Simulation summary

* SnSiO4 (P2): DFT (PBEsol) hole mass (harmonic mean over directions) 5.413 m_e
* Na₃TaNb₂O₉ (sodium tantalum niobium oxide) (P-3m1), biaxial ε∥ = +3%, (0001) plane: HSE06@PBE calculated smallest direct gap 3.699 eV
* hafnium germanate (P-4m2): DFT (PBE) volume 10.8 Å³/atom; vs experiment: HfGeO4 (I41/a): volume = 10.34 Å³/atom (diffraction)
* Ti4CN3 (Cmmm), +0.5% biaxial strain in the (100) plane: AM05 density of states within about 0.2 eV of the Fermi level 0.356 states/eV per atom, energy relative to the unstrained cell 1.033 meV/atom, mean in-plane stress, positive in tension 3.094 GPa